First-principles data

Q: What does DFT-PBEsol give for the Ti-Ta-Nb compound Ti2Ta4Nb in P-1, No. 2 (remark: without LO-TO splitting)?
A: The highest optical phonon frequency at Γ is 203 cm-1.

Task: estimate the DFT-HSE06 result for the (100) surface of SrMg2PtSi (strontium magnesium platinum silicide) in I4mm, No. 107 (11.0 Å film) (remark: doubtful: it includes the strain energy of another functional's geometry).
Answer: surface energy γ 1.1 J/m2

Task: estimate the LAK result for a nitrogen atom occupying a carbon lattice site (next to 1 Si and 3 Ti) in Ti2SiMoC4 in P3m1, No. 156 (1 in 16).
Answer: DOS within ~0.4 eV of EF 0.332 states/eV per atom

Task: estimate the DFT-HSE06 result for the (100) surface of Mn2ZrGe2 (manganese zirconium germanide) in I4/mmm, No. 139 (5.6 Å film).
Answer: workfunction 4.4 eV

Task: estimate the r2SCAN+D4 result for a neutral O vacancy (site 1 of 3) in K2S2O5 in P21/m (36-atom cell, from the pure elements) (remark: doubtful: it includes the strain energy of another functional's geometry).
Answer: E_form 2.9 eV

Task: estimate the PET-OMat-S (machine-learned potential) result for the (110) surface of Ti-W-Co compound Ti5WCo4 in P4/mmm, No. 123 (8.5 Å film).
Answer: surface energy γ 1.9 J/m2

Q: What does DFT-r2SCAN give for BeCd4Se5 (beryllium cadmium selenide) in I-4, No. 82?
A: The electron effective mass is 0.13 m_0.

Q: What does DFT-HSE06 give for a neutral Cu vacancy (next to 2 Al and 10 Cu) in Cu7Al in Fm-3m (32-atom cell)?
A: The DOS within ~0.4 eV of EF is 0.230 states/eV per atom.

Task: estimate the DFT-HSE06 result for U2SbN2 in I4/mmm, No. 139.
Answer: theoretical bandgap 0.0 eV

Q: What does r2SCAN+SOC give for the (100) surface of Ta-W-Mo compound TaW4Mo4 in I4/mmm, No. 139 (14.2 Å film)?
A: The workfunction is 4.1 eV.

Q: What does DFT-HSE06 give for the (010) surface of ScBiSe3 (scandium bismuth selenide) in P21/m, No. 11 (7.9 Å film)?
A: The theoretical direct band gap is 2.146 eV.

Q: What does DFT-HSE06 give for a neutral gold-site vacancy in KAuSe2 (potassium gold selenide) in P4/mbm, No. 127 (32-atom cell)?
A: The theoretical largest energy gap near the Fermi level is 0.957 eV and the theoretical energy gap between occupied and unoccupied states is 0.000 eV.

Task: estimate the DFT-PBEsol result for a rhodium atom occupying a cobalt lattice site in Nb-Co compound Nb3Co in Pm-3n, No. 223 (1 in 8).
Answer: ΔE_sub -0.8 eV

Task: estimate the TM result for La substituting for Sr (4-fold site) in Sr5Ge3 in I4/mcm (10% La) (remark: doubtful: the average over energy may be far from the value at the Fermi level itself, and can even change the other way).
Answer: DOS within ~0.4 eV of EF 0.414 states/eV per atom

Task: estimate the DFT-r2SCAN result for the Mg-Hf-Zr compound MgHf4Zr5 in P4/mmm, No. 123.
Answer: lattice parameter along the a axis 3.176 Å, c lattice constant 22.73 Å, mass density 8.652 g/cm3, average nearest-neighbor distance 3.156 Å and shortest nearest-neighbor distance 3.127 Å

Task: estimate the r2SCAN+D3(BJ) result for a fluorine atom occupying a nitrogen lattice site in pyrite-type PdN2 in Pa-3, No. 205 (1 in 32) (remark: doubtful: the moment doesn't fit the electron count, so bands are partly filled on this k-mesh).
Answer: cell spin magnetic moment 1.832 μ_B and maximum site-projected spin moment 0.808 μ_B

Task: estimate the DFT-HSE06 result for a hafnium atom occupying a copper lattice site in LaCuO3 (lanthanum copper oxide) in R-3c, No. 167 (1 in 8) (remark: doubtful: the cells may differ in a second way, such as a distortion that only some of them made, so their differences needn't come from the stated change).
Answer: ΔE_sub -11.0 eV

Q: What does r2SCAN+rVV10 give for an atomically thin sheet of GeSSe in Pmm2, No. 25 (2 layers) (remark: doubtful)?
A: The ionization energy is 4.4 eV.

Q: What does r2SCAN+rVV10 give for an iron atom occupying a scandium lattice site in ScNbO4 (scandium niobium oxide) in C2/m, No. 12 (1 in 6)?
A: The theoretical largest energy gap near the Fermi level is 2.286 eV and the theoretical energy gap between occupied and unoccupied states is 2.286 eV.
Measurements on undoped ScNbO4 (monoclinic wolframite-type, P2/c) find a band gap of 4.8 eV (powder, UV-vis diffuse reflectance).

Q: What does rVV10 give for Ti2MnSe4S2 in C2/m, No. 12?
A: The enthalpy of formation is -1.0 eV atom⁻¹.

Task: estimate the DFT-HSE06 result for the (110) surface of Mg2NbPd3 in P4/mmm (10.3 Å film).
Answer: theoretical bandgap 0.0 eV

Task: estimate the DFT-r2SCAN result for a germanium atom occupying a tin lattice site (site 1 of 2) in SrCaSn2Te4 (strontium calcium tin telluride) in P2/m, No. 10 (1 in 8).
Answer: lattice parameter along the a axis 7.903 Å, unit-cell parameter b 4.562 Å, c lattice constant 7.966 Å, doped-site bond distance d_avg, averaged over the 6 nearest neighbours 3.146 Å and volumetric strain based on volume per atom -0.965 %

Task: estimate the vdW-DF2 result for a gallium atom occupying a zinc lattice site in PdZnF6 (palladium zinc fluoride) in R-3, No. 148 (1 in 4).
Answer: ΔE_sub -0.8 eV

Task: estimate the DFT-PBEsol result for a cobalt atom occupying an iridium lattice site in Sc-Ir-Ag compound Sc2IrAg in P4/mmm, No. 123 (1 in 8).
Answer: ΔE_sub 1.6 eV